Relaxed structures from a DFT study of InSb (F-43m) with Si on 6.25% of the In sites (9.0×10²⁰ cm⁻³); periodic array of neutral dopants, at the undoped r2SCAN+rVV10 lattice

They can include metastable forms, forms that only their symmetry keeps from distorting, and reference structures, such as a clean host or a free molecule. Many lattices were held, and may come from another functional.

A doped cell (In15SiSb16), relaxed in r2SCAN on the undoped crystal's lattice:
{"group": "I-43m", "cell": {"a": 13.041}, "sites": [["In", "6b", 0, 0, 0.5], ["In", "24g", 0.0024, 0.2476, 0.7524], ["Sb", "8c", 0.1177, 0.1177, 0.1177], ["Sb", "24g", 0.1236, 0.3733, 0.3733], ["Si", "2a", 0, 0, 0]]}
